Simulation summary

According to SevenNet-l3i5 (machine-learned potential), ZrHfSi2 in No. 123 (+1% uniaxial strain along [100]) (remark: without LO-TO splitting) has a maximum zone-center phonon frequency (no LO-TO splitting) of 373 cm-1.
At the LDA level, CS2 in No. 136 (at 2 GPa) (remark: without LO-TO splitting) shows a maximum zone-center phonon frequency (no LO-TO splitting) of 1525 cm-1. When CS2 (Cmce) at ambient pressure is measured, the highest zone-centre phonon is 1530 cm⁻¹ (ATR infrared).